Simulation summary

* orthorhombic ordered ZrGa₀.₇₅Al₀.₂₅ [Pmm2, orthorhombic]: PET-OMat-S (machine-learned potential) G_VRH 58.47 GPa, Young's modulus (Voigt–Reuss–Hill average) 148.4 GPa, Poisson's ratio (Hill) 0.269, speed of sound (longitudinal, polycrystalline) 5.396 km s⁻¹, transverse acoustic velocity vT in polycrystalline form 3.033 km s⁻¹, Debye temperature derived from elastic moduli 372.5 K
* monoclinic Mg₃CdPbSeTe₄ [Cm, monoclinic]: MACE-MPA-0 (machine-learned potential) volume per atom 36 Å³/atom
* tetragonal Al₅WCo₄ [P4/mmm, tetragonal]: PET-OMat-S (machine-learned potential) ΔEf -0.5 eV/atom
* monoclinic ordered CdSe₀.₁₂₅S₀.₃₇₅Te₀.₅ [Pm, monoclinic], at 3 gigapascals: HSE12s theoretical energy band gap 1.0 eV
* orthorhombic ordered InP₀.₂₅As₀.₂₅Sb₀.₅ [Aem2, orthorhombic]: HSE theoretical energy band gap 0.3 eV
* ZnAl2SnO6 [R3], R3 order with 100% unlike pairs: GGA-PBEsol volume per atom 10 Å³/atom
* trigonal Cs₂CeI₆ [P3̄m1, trigonal]: SG4 ΔEf -1.5 eV/atom
* orthorhombic KLaHf₂O₆ [Amm2, orthorhombic]: HSE06@PBE theoretical minimum direct band gap 5.681 eV
* orthorhombic Fe₃Pt [Immm, orthorhombic]: revTPSS ΔEf -0.1 eV/atom
* tetragonal LiPt₄PdSb [P4/mmm, tetragonal]: HSE12s density of states within about 0.2 eV of the Fermi energy 0.380 states/eV per atom
* orthorhombic ZnHF [Pmn2₁, orthorhombic]: TASK electron effective mass 0.35 m₀
* cubic Mg₂SiSe₄ [Fd3̄m, cubic]: PET-OMat-S (machine-learned potential) volume per atom 23 Å³/atom
* cubic Y₄C₃ [I4̄3d, cubic], at 3 gigapascals: mTASK electron effective mass 0.23 m₀
* triclinic CH₇Ga₃O [P1̄, triclinic]: rVV10 theoretical energy band gap 2.6 eV
* BaSmPt4 [F-43m]: GGA-PBEsol theoretical density 15.08 g/cc, average nearest-neighbor distance 2.901 Å, lattice parameter along the a axis 7.777 Å, ⟨dNN⟩ (Sm site, 16-fold coordination) 3.259 Å
* tetragonal LaCoNb₂O₇Br [P4/mmm, tetragonal], +0.75% biaxial strain parallel to (001): TASK theoretical energy band gap 0.0 eV
* trigonal C₆GeSi₅ [P3m1, trigonal]: r²SCAN volume per atom 11 Å³/atom
* monoclinic H₄MnO₂Cl₂ [C2/m, monoclinic], uniaxial strain ε = +3% along [001]: HSE (remark: not the ground state) largest on-site spin moment 4.597 μ_B
* monoclinic Pd₈Zn₂Sb [C2/m, monoclinic]: PET-OMat-S (machine-learned potential) ΔEf -0.4 eV/atom
* C6H9N3Se2 [P21]: TASK theoretical energy band gap 1.9 eV
* CoNi2Al3 [P4/mmm]: GGA-PBEsol elastic constant C33 227.6 GPa, elastic constant C44 136.2 GPa, Poisson's ratio (Hill) 0.288, speed of sound (longitudinal, polycrystalline) 6.952 km s⁻¹, transverse acoustic velocity vT in polycrystalline form 3.793 km s⁻¹, Debye temperature derived from elastic moduli 556.7 K
* monoclinic ZrSn₂PtSe₈ [P2/m, monoclinic]: PBE0 theoretical energy band gap 1.6 eV
* cubic Sc₃CdIr₄Rh₄Al₄ [P4̄3m, cubic]: SevenNet-0 (machine-learned potential) volume per atom 15 Å³/atom
* tetragonal NbMoCo₆ [P4/mmm, tetragonal]: GGA-PBEsol magnetization M 0.4 μ_B/atom
* triclinic C₃₂H₃₀O₈S₂ [P1̄, triclinic], at 1.5 gigapascals: rVV10 lattice parameter along the a axis 4.882 Å, b-axis lattice constant 10.20 Å, c lattice constant 13.04 Å, theoretical density 1.597 g/cc, average nearest-neighbor distance 1.163 Å, minimum first-shell coordination distance d_min of C 1.085 Å; vs measured: C32H30O8S2 (P-1): a = 5.055, b = 10.551, c = 13.479 Å (single crystal, 100 K, single-crystal X-ray diffraction, on the paper's own axes)
* orthorhombic La₂Fe₂CoPtB₄ [C222, orthorhombic]: r²SCAN+SOC density of states within about 0.2 eV of the Fermi energy 0.456 states/eV per atom
* monoclinic ordered Ta₀.₂₅Nb₀.₇₅N [C2/c, monoclinic]: PET-OMat-S (machine-learned potential) G_VRH 176.4 GPa, Young's modulus (Voigt–Reuss–Hill average) 449.2 GPa, maximum zone-centre phonon frequency ω_max of the modelled cell 643.5 cm⁻¹, ΔE vs. Pmm2 order -1.793 meV atom⁻¹, Poisson's ratio (Hill) 0.273, speed of sound (longitudinal, polycrystalline) 7.582 km s⁻¹
* cubic Ta₆PdPt [Pm3̄, cubic]: OFR2 volume per atom 17 Å³/atom
* orthorhombic Tl₃AgH₄ [Imm2, orthorhombic]: r²SCAN volume per atom 18 Å³/atom
* cubic HfPdPb [F4̄3m, cubic]: GGA-PBEsol bulk elastic modulus 126 GPa
* hexagonal LaGa₂ [P6/mmm, hexagonal], uniaxial strain ε = -1% along [11̄00]: HSE (remark: without LO-TO splitting) ω_max(Γ) 255 cm⁻¹
* VPd3 [Pm-3m], -0.5% biaxial strain in the (001) plane: MEAM (force field) total energy per atom referenced to zero strain 0.428 meV atom⁻¹, mean biaxial stress (tension positive) -0.958 GPa